DFT results

amorphous phase of In-Ga-Zn-O with 2:1:1 cation stoichiometry, Zn atom (bonded to 3 O; 3.81 Å from the defect) at an O vacancy (charge 0; the missing O was bonded to 3 In and 1 Zn; nearest metals Zn at 1.7 Å, In at 1.8 Å, In at 2.2 Å, In at 2.6 Å and Zn at 3.5 Å)
functional: r2SCAN meta-GGA
remark: such values missed their lab check; a learned potential made the glass
⁶⁷Zn NQCC (C_Q): 56.8 MHz
asymmetry parameter η of the electric field gradient tensor: 0.38

Al-site vacancy at the Al-terminated surface of the CsCl-type RuAl(100) slab, ideal surface with the energetically preferred termination
functional: r2SCAN meta-GGA
remark: not checked against measurements; uses lower magnetic states in which it wasn't relaxed
attempt frequency ν_0 from Vineyard's formula: 22 THz
TS imaginary frequency (magnitude): 3.9 THz

aqueous conversion of [La(H2O)9]³⁺ (tricapped trigonal prismatic, singlet) to [La(H2O)10]³⁺ (bicapped square antiprismatic, singlet), reaction balanced with liquid water
functional: r²SCAN-D4/SMD//B3LYP-D4 with no outer waters
remark: not checked against measurements
standard Gibbs free energy change at 25 °C: 25.0 kJ mol⁻¹

excess nitrogen atom in a-Ti₄₂Si₈N₅₀, in one cell, at the highest saddle of the easiest endless path, with nearby atoms N 1.39, Ti 2.02, Ti 2.02, Ti 2.13, Ti 2.17 Å away, without zero-point energy
functional: PBEsol on rescaled r²SCAN geometries
remark: not checked against measurements; exchange with the host's own atoms wasn't searched, and may be easier; for H in metallic glasses such barriers are mostly above the measured ones; a learned potential made the glass
activation energy of permeability (per atom, from N₂ gas): 1.09 eV

LaAuSb₂ [P4/nmm, #129]
functional: r2SCAN meta-GGA
remark: without dispersion, so weakly bound layers or chains may lie too far apart
cell parameter a: 4.452 angstrom
lattice constant c: 10.698 angstrom
measured: a = 4.436, c = 10.432 Å (diffraction)

TiO₂(001) (anatase, hydroxylated, terminal OH at 4.7 nm⁻²), C atom (in C2H5Zn; bonded to 3 H and C) of the adsorbed product of the step O-H* + ZnEt2 → O-ZnEt* + C2H6, areal coverage of 0.78 per square nanometer
functional: r²SCAN ΔSCF on r²SCAN+rVV10 geometries
remark: not checked against measurements; the real surface's full reconstruction is left out; the product may have lower forms
core-level C 1s binding-energy shift (relative to C bonded to 3 H and C in gaseous ZnEt2): -0.77 eV
initial-state part of the C 1s shift (relative to C bonded to 3 H and C in gaseous ZnEt2): 0.14 eV
final-state (screening) part of the C 1s shift (relative to C bonded to 3 H and C in gaseous ZnEt2): -0.91 eV

clean Mo(110) surface, Mo(CO)6 adsorbed on a full inhibitor layer of trimethoxy(phenyl)silane (bound by SiPh(OMe)3 → SiC9H13O3* + ½ H2; 1.3 per nm²), less one molecule per cell,, 1.54 nm² slab cell, gas phase at 10 Pa
functional: transition-state theory on r²SCAN+rVV10
remark: not checked against measurements; the adsorbed molecule has taken so much charge that it has all but reacted; with estimated vibrations
base-10 logarithm of the equilibrium fractional coverage of the intact adsorbate at 250 °C, without reactions: 0.0

bare Ir(111), surface Ir atom (bonded to 9 Ir, and to C of the adsorbate; 0.2 Å above the adsorbate-free surface's top heavy atom) beside intact adsorbed MgCp2, coverage 0.98 per nm²
functional: RPBE ΔSCF on r²SCAN+rVV10 geometries
remark: its lab check passed, but had no case like this; partly dissociated, with a bond stretched by over 18%
binding energy of the Ir 4f7/2 photoemission line (zero at the Fermi level, calibrated using one measured line): 60.52 eV
iridium 4f7/2 core-electron binding energy shift (ΔCEBE) from the same level in the substrate: -0.29 eV

bixbyite In₂O₃, chromium-on-indium substitution (CrIn), C2-symmetric In site, charge +1, 2 unpaired electrons
functional: r2SCAN meta-GGA
distance of the chromium atom from its nominal lattice position: 0.03 angstrom

rutile TiO₂ with 2 Sc_Ti and 1 V_O per 12-f.u. cell, most stable configuration found, fully relaxed, Pm symmetry, ideal rutile axes, a ≤ b
functional: PBEsol on r²SCAN+rVV10 geometries
remark: this method missed its lab check; the rutile cell can't hold a distortion that may lower it
electronic dielectric constant along a: 6.22
high-frequency dielectric constant along b: 6.22
ε^∞_cc: 6.99

InGaZnO4 (R3m) with W on 25% of the In sites (3.1×10²¹ cm⁻³), crystal with Ga and Zn in separate layers, periodic array of neutral dopants, at the undoped r2SCAN lattice, no spin-orbit coupling
functional: HSE06 on r²SCAN geometries
remark: not checked against measurements; dopant states pin the Fermi level, so the carrier count is an estimate
total magnetization per dopant atom: 2.93 μ_B
magnetic moment of the tungsten atom: 2.27 μ_B
magnetic moment on the atoms neighboring W: 0.01 μ_B

amorphous InGaZnO4 (cooled at 3 K/ps), O atom (bonded to 2 In, 1 Ga and 1 Zn at 1.88 to 2.25 Å), defect-free, quenched sample 4
functional: LAK on r²SCAN geometries
remark: such values missed their lab check; a learned potential made the glass
NQCC C_Q for ¹⁷O: 1.99 MHz

gas-phase dissociation YCl2(OEt) → YCl(OEt) + Cl
functional: CCSD(T)//ωB97X-D3(BJ)
remark: not checked against measurements
0 K bond dissociation energy: 5.29 eV

amorphous Ga2O3, O atom (bonded to 4 Ga; 3.75 Å from the defect) at interstitial H (charge -1; as a hydroxyl; nearest metals Ga at 2.4 Å, Ga at 2.4 Å, Ga at 2.5 Å, Ga at 2.8 Å and Ga at 3.2 Å)
functional: LAK on r²SCAN geometries
remark: such values missed their lab check; a learned potential made the glass; metals trap two of the electrons, and in HSE06 such forms are almost never as stable as charge +1; includes a lasting rearrangement of the glass; the sign means little, as η is near 1
NQCC C_Q for ¹⁷O: 2.83 MHz

amorphous SiO₂ with 4.1×10¹⁴ OH/cm², reaction O-H* + Ru(EtCp)(dmpd) → O-Ru(EtCp)* + Hdmpd (Ru(EtCp)(dmpd) = (2,4-dimethylpentadienyl)(ethylcyclopentadienyl)ruthenium) at a full inhibitor layer of (dimethylamino)trimethylsilane (bound by SiMe3(NMe2) + H* → SiC3H9* + C2H7N; 2.8 per nm²), less one molecule per cell,, 1.45 nm² slab cell, gas phase at 10 Pa
functional: transition-state theory on ωB97M-V//r²SCAN+rVV10
remark: not checked against measurements; from a constrained structure, not a true saddle; one patch of a glass that a learned potential made; the slab has a lower form; the top may be a constrained point on the way into the layer; with estimated vibrations
log10 of the site-normalized net reaction rate in s⁻¹ at 150 °C, with competing channels neglected: -12.5
log10 of the site-normalized net reaction rate in s⁻¹ at 250 °C, with competing channels neglected: -10.4
log10 of the site-normalized net reaction rate in s⁻¹ at 350 °C, with competing channels neglected: -9.0

Hf(NMe2)4 adsorbed on bare monoclinic HfO2(-111), molecular adsorbate, areal density 0.76 nm⁻²
functional: r²SCAN+rVV10
net QTAIM charge of the adsorbate: 0.09 e
shift in the local vacuum level above the surface upon adsorption: -0.54 eV